Calculated properties

Ta₂ZnO₄ (P6₃/mmc, hexagonal) was studied in DFT-HSE06, where its theoretical least direct gap equals 1.97 eV and its theoretical band gap with spin-orbit coupling equals 1.35 eV.

Ta₆Ca₄O₁₉ (I23, cubic) was studied in DFT-HSE06, where its theoretical least direct gap equals 4.32 eV.

Within HSE06+D3, B₃AsP₂ (Imm2, orthorhombic) is found to have a theoretical least direct gap of 2.52 eV, a theoretical band gap with spin-orbit coupling of 1.77 eV, a density of 3.95 g/cm³ and an energy above competing phases of 6 meV/atom.

Within DFT-HSE06, Bi₄Si₃Se₁₂ (I4̄3d, cubic) is found to have a theoretical least direct gap of 1.95 eV.

Within DFT-HSE06, Cd₂SnO₄ (cadmium stannate) (P4₁22, tetragonal) is found to have a theoretical least direct gap of 2.16 eV and a theoretical band gap with spin-orbit coupling of 2.15 eV.

Within DFT-r2SCAN, NH4Mg3AlSi3O10(OH)2 (P21) is found to have a theoretical least direct gap of 5.30 eV.

Within rev-vdW-DF2, In3RhS6 (Fdd2) is found to have a theoretical least direct gap of 0.65 eV.

Within DFT-HSE06, MgCs₂S₃ (P2₁/c, monoclinic) is found to have a theoretical least direct gap of 3.47 eV.

Cs₃SbSe₄ (Pnma, orthorhombic) was studied in HSE06+D3, where its theoretical least direct gap equals 2.65 eV, its theoretical band gap with spin-orbit coupling equals 2.61 eV, its density equals 4.58 g/cm³ and its energy above competing phases equals -45 meV/atom.

Within DFT-HSE06, Na₃VO₄ (sodium orthovanadate) (Pmn2₁, orthorhombic) is found to have a theoretical least direct gap of 5.82 eV.

Within DFT-HSE06, NaSr3SbO6 (C2/c) is found to have a theoretical least direct gap of 4.50 eV.

Ti₃MgO₇ (P1̄, triclinic) was studied in DFT-HSE06, where its theoretical least direct gap equals 4.38 eV.

Within DFT-HSE06, Bi₂GeO₅ (Cmc2₁, orthorhombic) is found to have a theoretical least direct gap of 3.86 eV. Experimentally, Bi2GeO5 (orthorhombic, Cmc21) has an optical gap of 3.35 eV (powder, nanostructure, from absorption edge near 370 nm, nanosheet microflowers, UV-vis diffuse reflectance).

KGdO2 (R-3m) was studied in DFT-HSE06, where its theoretical least direct gap equals 5.33 eV and its theoretical band gap with spin-orbit coupling equals 5.26 eV.

Th₅N₄H₈ (C2/c, monoclinic) was studied in DFT-r2SCAN, where its theoretical least direct gap equals 1.90 eV.

Within DFT-HSE06, half-Heusler zirconium nickel tin is found to have a theoretical least direct gap of 1.23 eV, a theoretical band gap with spin-orbit coupling of 0.59 eV, a density of 7.88 g/cm³ and an energy above competing phases of -190 meV/atom. Experimentally, it has a smallest direct gap of 1.0 eV (half-Heusler, single crystal, optical reflectivity with Kramers-Kronig analysis), a band gap of 0.45 eV (half-Heusler, single crystal, optical reflectivity with Kramers-Kronig analysis) and a density of 7.81 g/cm³ (MgAgAs type, X-ray density, X-ray powder diffraction).

Within DFT-HSE06, LiAsTeO₆ (P321, trigonal) is found to have a theoretical least direct gap of 3.76 eV and a theoretical band gap with spin-orbit coupling of 3.65 eV.

SrTl₂Sb₄O₁₂ (R3̄, rhombohedral) was studied in r2SCAN+rVV10, where its theoretical least direct gap equals 3.00 eV.

CsNb3O8 (Pmmn) was studied in DFT-HSE06, where its theoretical least direct gap equals 4.44 eV, its theoretical band gap with spin-orbit coupling equals 4.15 eV, its density equals 4.43 g/cm³ and its energy above competing phases equals -16 meV/atom.

Within DFT-HSE06, MoZnPoO₆ (P2₁2₁2, orthorhombic) is found to have a theoretical least direct gap of 4.55 eV, a theoretical band gap with spin-orbit coupling of 4.24 eV, a density of 6.32 g/cm³ and an energy above competing phases of 30 meV/atom.

Within DFT-HSE06, Be₂Cu₃B₃Te₈ (P4̄, tetragonal) is found to have a theoretical least direct gap of 1.77 eV.

Within DFT-r2SCAN, NbCsTe₂ (P6₃/mmc, hexagonal) is found to have a theoretical least direct gap of 0.80 eV and a theoretical band gap with spin-orbit coupling of 0.35 eV.

Ce₂SrO₄ (Fd3̄m, cubic) was studied in DFT-HSE06, where its theoretical least direct gap equals 2.47 eV and its theoretical band gap with spin-orbit coupling equals 2.44 eV.

InNHBr (Pmn2₁, orthorhombic) was studied in HSE06+D3, where its theoretical least direct gap equals 2.75 eV, its theoretical band gap with spin-orbit coupling equals 2.56 eV, its density equals 5.54 g/cm³ and its energy above competing phases equals 25 meV/atom.